Simulation summary

Task: estimate the DFT-LDA result for hexagonal Cr3Ge2 (P-6m2, no. 187).
Answer: electronic density of states near the Fermi level (within about 0.4 eV) 0.826 states/eV per atom

Task: estimate the GGA-PBE result for a 2D sheet of ZrSnSe4.
Answer: electron work function 5.76 eV

Task: estimate the GGA-PBE result for a (11-20)-oriented film of Ga3Al2Sb5 (≈9-Å-thick layer, film plane {110} in the underlying cubic frame, outermost Sb exchanged for P).
Answer: calculated smallest direct gap 0.591 eV

Q: What does GGA-PBEsol give for N incorporated on the C sublattice (NC) in monoclinic Si2CO6 (C2, no. 5) (site fraction 1/6)?
A: The calculated widest band gap in the vicinity of the Fermi level is 1.976 eV and the calculated energy of the lowest unoccupied state relative to the highest occupied state is 0.945 eV.

Q: What does MACE-MPA-0+D3(BJ) (machine-learned potential) give for a 2D sheet of In6Te3SeS2?
A: The mixing enthalpy ΔH_mix with respect to In2TeSe and In2TeS in the same 2D structure is 1.154 meV/atom.

Task: estimate the DFT-LDA result for the (100) surface of SnSi (Pmma) (4.3 Å film, hydrogen-capped).
Answer: EA 3.83 eV

Q: What does GGA-PBE give for orthorhombic TaNb3N4 (Fmm2, no. 42) (remark: doubtful: it includes the strain energy of another functional's geometry)?
A: The E_f is -1.16 eV per atom.

Q: What does GGA-PBEsol give for a rhombohedral K4ZnP2(11-20) slab (R-3m, no. 166) (8.4 Å thin film)?
A: The specific surface energy is 0.34 J/m².

Q: What does GGA-PBE give for a monoclinic TaNbAsP(010) slab (Pc, no. 7) (9.6 Å thin film)?
A: The calculated band gap is 0.00 eV.

Task: estimate the WC result for tetragonal RuAl2 (I4/mmm, no. 139).
Answer: calculated band gap 0.00 eV
In experiments on RuAl2 (Fddd), the band gap is 0.3 eV (polycrystal, 95% dense, Arrhenius fit of resistivity above 500 K).

Task: estimate the rVV10 result for a (10-10)-oriented film of indium monoantimonide (thickness of about 12 Å, with substitution of the outermost Sb by P).
Answer: EA 4.67 eV

Q: What does LAK give for inverse perovskite Ti3AlN?
A: The mean atomic volume is 14.3 Å³ per atom.

Q: What does HSE06 hybrid DFT give for P incorporated on the Se sublattice (PSe) in a sheet of Sn2PtS4Se2 (site fraction 1/6) (remark: doubtful)?
A: The calculated widest band gap in the vicinity of the Fermi level is 1.108 eV.

Q: What does rSCAN give for a 2D sheet of orthorhombic Cu2WS2Se2 (Fmm2, no. 42) (number of layers: 1) (remark: doubtful)?
A: The EA is 4.01 eV.

Q: What does PET-OMat-S (machine-learned potential) give for Zn incorporated on the Tl sublattice (ZnTl) in hexagonal NaTlIn2C2 (P-6m2, no. 187) (site fraction 1/4)?
A: The substitution energy is 0.81 eV.

Q: What does PET-OMat-S (machine-learned potential) give for Ag2In3 (P-3m1)?
A: The mean atomic volume is 24.0 Å³ per atom.

Task: estimate the GGA-PBE result for a Rh2O3(II)-type diindium trioxide(010) slab (11.2 Å thin film).
Answer: EA 6.14 eV
When In2O3 (Ia-3) is measured, the electron affinity is 4.5 eV.

Q: What does GGA-PBEsol give for a zinc-blende SiGe(110) slab (11.7 Å film with H-terminated surfaces)?
A: The nucleus-to-nucleus film thickness excluding hydrogen atoms is 9.732 Å and the minimum interatomic distance excluding H atoms is 2.382 Å.

Q: What does PBE+D3(BJ) give for a neutral Se vacancy (site 2 of 4) in NbW3Se8 (Pmm2) (24-atom cell, from the pure elements)?
A: The defect formation enthalpy ΔHf is 2.72 eV.

Q: What does HSE06 hybrid DFT give for a sheet of CdPSe3 (R-3) (2 layers)?
A: The calculated band gap is 2.24 eV.
Experiment gives bulk CdPSe3 (rhombohedral, R-3) a band gap of 2.28 eV.

Task: estimate the HSE06@PBE result for a (110)-oriented film of lead monoselenide (thickness of about 9 Å, with substitution of the outermost Pb by Sn).
Answer: calculated band gap 1.35 eV

Task: estimate the PBE+D2 result for a (11-20) film of NiSe (about 10 Å thick, with Te for the outermost Se).
Answer: calculated band gap 0.00 eV

Task: estimate the GGA-PBEsol result for Sb incorporated on the Se sublattice (SbSe) (next to 2 Ti and 1 Zr) in a sheet of ZrTiSe4 (site fraction 1/24).
Answer: cell parameter a 3.604 Å, cell parameter along the b axis 6.230 Å, thickness d from the bottommost to the topmost atom 3.485 Å, ⟨d⟩ from the doped site to its 3 NNs 2.902 Å and per-atom area change ΔA/A0 -0.444 %

Task: estimate the r2SCAN meta-GGA result for neutral Te on the S site (TeS) in trigonal Zn2STe (P3m1, no. 156) (36-atom host supercell, chemical potentials taken from the elemental phases) (remark: doubtful: it includes the strain energy of another functional's geometry).
Answer: defect formation enthalpy ΔHf 0.76 eV

Q: What does GGA-PBEsol give for Ga incorporated on the Si sublattice (GaSi) in ringwoodite (dimagnesium silicate) (25% Ga-doped)?
A: The total spin moment ms of the cell is 0.999 μ_B and the maximum spin magnetic moment on a single atom is 0.130 μ_B.

Q: What does PET-OMat-S (machine-learned potential) give for triclinic Al5In3Ga4As12 (P1, no. 1)?
A: The mean atomic volume is 25.0 Å³ per atom.

Task: estimate the GGA-PBEsol result for an orthorhombic FeCoB2(100) slab (Pmn21, no. 31) (9.0 Å thin film).
Answer: magnetic moment per atom 0.28 μB/atom

Q: What does rev-vdW-DF2 give for tetragonal HfVSi (P4/nmm, no. 129)?
A: The electronic density of states near the Fermi level (within about 0.4 eV) is 0.480 states/eV per atom.

Q: What does DFT-LDA give for neutral Ga on the Se site (GaSe) in a sheet of gallium monoselenide (36-site supercell) (remark: doubtful)?
A: The electron work function is 5.10 eV.

Q: What does DFT-LDA give for SrCaRu2O6 (I-42m)?
A: The magnetic moment per atom is 0.24 μB/atom.

Task: estimate the PET-MAD-S 1.6 (machine-learned potential) result for WMoS3O (Amm2).
Answer: mean atomic volume 16.2 Å³ per atom

Task: estimate the DFT-LDA result for the (110) surface of B2 NiAl (Pm-3m) (10.1 Å film).
Answer: electronic density of states near the Fermi level (within about 0.2 eV) 0.473 states/eV per atom